| Crystal | Space group | System | Method | Remark | Result | measured |
|---|---|---|---|---|---|---|
| trigonal ordered ZnS<sub>0.5</sub>Se<sub>0.5</sub> | P3m1 | (11-20) face, thickness t = 5.8 Å | LDA | - | conduction band minimum below the vacuum level 3.76 eV | - |
| orthorhombic ordered W<sub>0.5</sub>Mo<sub>0.5</sub> | Imma | (001) face, thickness t = 13.5 Å | GGA-PBE | - | surface energy 3.03 J/m2 | - |
| rhombohedral Li<sub>2</sub>ReCl<sub>6</sub> | R-3 | 2D sheet, 2 monolayers | PBE+D3(BJ) | - | mean distance to the closest neighbouring atom 2.403 Å; out-of-plane distance between the outermost atoms 8.541 Å; mean interlayer distance 5.797 Å | - |
| trigonal K<sub>3</sub>BrI<sub>2</sub> | P-3m1 | (10-10) face, thickness t = 12.9 Å | GGA-PBE | - | calculated min. direct gap 2.612 eV | - |
| rhombohedral GeBi<sub>2</sub>Te<sub>4</sub> | R-3m | Sb dopant on a Te site (SbTe) (3-fold site), 1/16 substitution | r²SCAN+rVV10 | - | a-axis lattice constant 4.319 Å; lattice parameter c 41.69 Å; average distance from the dopant site to its 3 nearest neighbors 3.004 Å; relative change in volume per atom -1.627 % | - |
| epsilon-GaTe | P-6m2 | sheet, 1 layer | rev-vdW-DF2 | - | ionization energy 5.51 eV | GaTe (C2/m): ionisation energy 4.95 eV |
| indium | - | thin film exposing the (001) face, ≈13 Å thick, In → Sn substitution at the outermost In sites | GGA-PBE | - | density of electronic states g(E) within roughly 0.2 eV on either side of the Fermi level 0.354 states/eV per atom | - |
| β-silicon nitride | - | - | AM05 | doubtful: it includes the strain energy of another functional's geometry | heat of formation -1.25 eV/atom | formation enthalpy -828 kJ/mol, or -1.226 eV/atom (powder, 298.15 K, fluorine combustion calorimetry) |